Calculations on a neutral selenium vacancy (next to 3 Nb) in niobium tungsten selenide NbWSe4 in P-6m2 (24-atom cell, from the pure elements) with PBE+D3(BJ) yield a ΔE_f of 2.61 eV. Calculations on a (100) slab of manganese iron germanide MnFeGe4 (about 9 Å thick, with Sn for the outermost Ge) with GGA-PBE yield an electronic density of states near the Fermi level (within about 0.2 eV) of 0.825 states/eV per atom, a spin polarization ratio near the Fermi energy of -33.88 % and a maximum site-projected spin moment of 2.673 μ_B. Calculations on a gallium-for-silicon substitution in Mg2SnSiN4 in I-4 (1 in 4) with GGA-PBEsol yield a net magnetic moment of the simulation cell (spin only) of 1 μ_B and a maximum site-projected spin moment of 0.104 μ_B. With SevenNet-0 (machine-learned potential), we obtain for rubidium aluminate in Pna21 an average volume per atom of 16.2 Å3/atom. Experiment gives RbAlO2 (Fd-3m) a volume of 15.47 Å³/atom (diffraction). Calculations on a two-dimensional (2D) nanosheet of 3R-niobium disulphide (3 layers) with optB88-vdW yield an electronic density of states near the Fermi level (within about 0.2 eV) of 0.872 states/eV per atom. Calculations on the (001) surface plane of pyrite-type cobalt diselenide (5.8 Å film) with GGA-PBE yield a ⟨d_NN⟩ of 2.375 Å, a film thickness (nucleus to nucleus) of 4.410 Å and a shortest interatomic contact of 2.357 Å. With GGA-PBE, we obtain for a two-dimensional (2D) nanosheet of B2CTe (remark: doubtful) an electron work function of 2.99 eV. Calculations on a two-dimensional (2D) nanosheet of VSnS2Se2 in C2/m (2 layers) with vdW-DF2 yield an electron work function of 5.92 eV. Calculations on an aluminum-for-germanium substitution in α-quartz germanium oxide (11.1% Al) with PBE+D3 yield a net magnetic moment of the simulation cell (spin only) of 1 μ_B and a maximum site-projected spin moment of 0.256 μ_B. Calculations on a neutral Ru-on-Cu antisite in RuCuAl4 in R-3m (24-atom cell) with DFT-LDA yield an electronic density of states near the Fermi level (within about 0.4 eV) of 0.448 states/eV per atom. Calculations on the (110) surface plane of L10 NiFe (8.7 Å film) with GGA-PBEsol yield an electron work function of 4.72 eV. With GGA-PBEsol, we obtain for a neutral aluminum vacancy in NbCo2Al intermetallic in P4/mmm (32-atom cell) an average outward relaxation of the first-neighbor shell around the defect of -0.025 Å and a largest host-atom relaxation distance of 0.042 Å.